First-principles data

Co2NbGe2 [I4/mmm, No. 139] was studied in rev-vdW-DF2 (remark: doubtful: it includes the strain energy of another functional's geometry), where its enthalpy of formation equals -0.2 eV atom⁻¹.

RuNiCu [Imm2, No. 44] (+0.8% uniaxial strain along [010]) was studied in PBEsol, where its mean atomic volume equals 12 Å³/atom.

ScInCr2O8 [P-3m1, No. 164] was studied in optB88-vdW, where its enthalpy of formation equals -2.4 eV atom⁻¹.

KTaO3 [Pm-3m] was studied in LDA (VWN) (remark: doubtful), where its hole effective mass (harmonic mean over directions) equals 1.454 mₑ.

Within SevenNet-0 (machine-learned potential), BaReF6 [R-3m, No. 166] is found to have a c44 of 12.80 GPa, a Hill-averaged Poisson ratio of 0.393, a longitudinal acoustic velocity (polycrystalline average) of 3.278 km/s, a S-wave velocity of the polycrystalline material of 1.374 km/s and a Debye temperature from elastic wave velocities of 185.6 K.

NbNi2Al [P4/mmm, No. 123] was studied in rSCAN, where its density of states within about 0.2 eV of the Fermi energy equals 0.653 states/eV per atom.

Within HSE06, ordered Sn0.5Ge0.5S0.5Se0.5 [Pm, No. 6] is found to have a calculated energy gap of 0.7 eV.

ScNbO4 [Cmmm, No. 65] was studied in LDA (remark: doubtful: it includes the strain energy of another functional's geometry), where its enthalpy of formation equals -3.4 eV atom⁻¹.

Within AM05, Cu2SiSe3 [Cm, No. 8] is found to have a density of states within about 0.4 eV of the Fermi energy of 0.137 states/eV per atom.

Within PBEsol+DMFT, La2Mn2O5 [Pbam] (+3% shear strain between [001] and [010]) is found to have a maximum dynamically screened moment of a d shell in the paramagnetic state of 4.614 Bohr magnetons and a largest instantaneous d-shell magnetic moment of 4.657 Bohr magnetons.

MnFe11Pt2Pd2 [Amm2, No. 38] (-1.6% biaxial strain in the (100) plane) was studied in PBEsol, where its mean atomic volume equals 12 Å³/atom.

Within HSE06, CdSnO3 [R-3c] (+1% biaxial strain in the (0001) plane) is found to have a calculated minimum vertical band gap of 2.341 eV and a median optical excitation energy of 9.609 eV. Experiment gives unstrained CdSnO3 (Pnma) an optical gap of 3.0 eV (at an unstated temperature).

Within LDA, Sr2CoWO6 [I4/m] is found to have a density of states within about 0.2 eV of the Fermi energy of 0.485 states/eV per atom, a DOS spin polarization near EF of -97.54 % and a largest local magnetic moment (spin contribution) of 2.518 Bohr magnetons. Measurements on Sr2CoWO6 (P21/c) find an ordered moment of 2.35 μB (powder, for Co, 4 K, neutron diffraction).

Within PBEsol, Hf5In2Sn [I4/mmm] is found to have a mean atomic volume of 21 Å³/atom.

Within TASK, ordered Cd0.25Hg0.75S [P-43m, No. 215] (on the lattice of MgHg3S4) is found to have a calculated energy gap of 1.0 eV.

α-GeSe was studied in TM, where its hole effective mass (harmonic mean over directions) equals 1.260 mₑ.